At the DFT-PBEsol level, V2IrRh in Cmmm, #65 (sheared by +3.6% between the [100] and [001] axes) shows a calculated band gap of 0.00 eV.

According to MS2, Cu2HgTiS4 in I-42m, #121 (+1.5% axial strain in the [100] direction) has a calculated band gap of 0.46 eV.

At the DFT-HSE06 level, MnGa2Al6 in P-62m, #189 (+2% [0001] uniaxial strain, lateral dimensions fixed) shows a calculated band gap of 0.00 eV.

According to DFT-HSE06, Co2B in I4/mcm, #140 (+2.4% (001) biaxial strain, out-of-plane dimension fixed) has a calculated band gap of 0.00 eV. In the lab, unstrained Co2B (I4/mcm) shows a band gap of 0 eV (a metal, no gap).

According to SOGGA11, Fe5Ir in Amm2, #38 (sheared by +0.75% between the [100] and [001] axes) (remark: doubtful: the cell isn't fully relaxed) has a calculated band gap of 0.00 eV.

At the DFT-PBEsol level, Mn2VS4 in C2/m shows a calculated band gap of 0.00 eV.

At the DFT-HSE06 level, full-Heusler TiRu2Si (+0.5% axial strain in the [110] direction) shows a calculated band gap of 0.73 eV. Measurements on unstrained TiRu2Si (Fm-3m) find a band gap of 0.24 eV (polycrystal).

At the M06 level, La2WO6 in C2/m, #12 shows a calculated band gap of 3.91 eV.

At the PBEsol+DMFT level, FePTe4 in C2/m, #12 shows a calculated band gap of 0.00 eV.

According to DFT-HSE06, NbMo2CrN2 in P4mm, #99 (+3% (001) biaxial strain, out-of-plane dimension fixed) (remark: doubtful) has a calculated band gap of 0.00 eV.

At the DFT-HSE06 level, Ni5AgCu4Sb2 in Cm, #8 shows a calculated band gap of 0.00 eV.

According to DFT-HSE06, NaAgC2 in P42/mmc has a calculated band gap of 2.54 eV.

At the HSE06+D3(BJ) level, MgSnZn2O4 in Imm2, #44 shows a calculated band gap of 2.72 eV.

According to DFT-HSE06, VNi3Se4 in P-42m (-1% biaxial strain in the (001) plane) has a calculated band gap of 0.00 eV.

According to DFT-HSE06, Zn6SSe2Te3 in Amm2, #38 has a calculated band gap of 1.87 eV.

According to HSE06+D3(BJ), C6H9N3S2 in P21, #4 (P = 0.5 GPa) has a calculated band gap of 2.65 eV.

At the DFT-r2SCAN level, CaSbO3 in R-3, #148 (sheared by +3% between the [11-20] and [0001] axes) shows a calculated band gap of 1.87 eV.

According to r2SCAN+D3(BJ), HfSnPtS6 in P3m1, #156 has a calculated band gap of 1.03 eV.

At the M11 level, AgInTe2 in P-4m2, #115 shows a calculated band gap of 4.62 eV. In the lab, AgInTe2 (I-42d) shows a band gap of 0.96 eV.

At the TASK level, BiNbO4 in Cmc21 (-1% uniaxial strain along [010]) shows a calculated band gap of 3.18 eV. In the lab, unstrained BiNbO4 (phase not stated) shows a band gap of 3.5 eV.

According to revM06, SiBr4 in I-43m, #217 (P = 1 GPa) has a calculated band gap of 7.14 eV.

According to DFT (LDA), C6N6Te3 in P21/m, #11 (lattice fixed to that of C6N6Se3) (remark: doubtful: the k-points may have missed a band edge, or a crossing of bands) has a calculated band gap of 0.43 eV.

At the DFT (LDA) level, UNi2Ge2 in I4/mmm, #139 shows a calculated band gap of 0.00 eV. In experiments on it, the band gap is 0 eV (ThCr2Si2 type, a metal, no gap).

According to TASK, ZrTaNb6 in Amm2 (+1.2% shear strain between [001] and [010]) has a calculated band gap of 0.00 eV.

According to DFT-PBEsol, Ag2Zn3Tl3 in R32, #155 has a calculated band gap of 0.00 eV.

At the rSCAN level, BaSrO2 in P-6m2, #187 (+1% axial strain in the [11-20] direction) shows a calculated band gap of 3.15 eV.

At the B3PW91 level, GdSCl in P4/nmm, #129 shows a calculated band gap of 2.29 eV.

According to HSE06+D3(BJ), C20H10N4Se2 in P-1 has a calculated band gap of 0.00 eV.

At the DFT-HSE06 level, YTaBi2O8 in Cmm2, #35 shows a calculated band gap of 0.95 eV.

According to DFT-HSE06, Mg2C in Fm-3m has a calculated band gap of 1.41 eV.

According to DD-RSH-CAM+SOC, La2Zr2O7 in P21, #4 has a calculated band gap of 6.71 eV.

At the mBJ level, Sr3SnSe in Pm-3m, #221 shows a calculated band gap of 0.21 eV.